DFT results

When HfZrN in Pmn21 is calculated with r2SCAN, the mean atomic volume is 15.7 Å³ per atom.
As measured, Ti3SiC2 (P63/mmc) has a volume of 12.06 Å³/atom (diffraction). When titanium silicon carbide in P6$_{3}$/mmc is calculated with r2SCAN, the mean atomic volume is 12.0 Å³ per atom.
Measurements on La2Zr2O7 (Fd-3m) find a volume of 14.26 Å³/atom (diffraction). We ran HSEsol on lanthanum zirconate in Fd-3m and found that its mean atomic volume is 13.9 Å³ per atom.
We ran r2SCAN+rVV10 on GaInAg$_{2}$S$_{4}$ in I-4 and found that its mean atomic volume is 22.7 Å³ per atom.
When Be$_{2}$MgTe$_{3}$ in Imm2 is calculated with r2SCAN+rVV10, the mean atomic volume is 25.7 Å³ per atom.
We ran r2SCAN on Ce3CoC4 in Immm and found that its mean atomic volume is 14.5 Å³ per atom.
We ran r2SCAN+rVV10 on In4Se3S in R3m and found that its mean atomic volume is 28.6 Å³ per atom.
We ran r2SCAN+rVV10 on Al$_{2}$Ca$_{5}$Sb$_{6}$ in Pbam and found that its mean atomic volume is 28.9 Å³ per atom.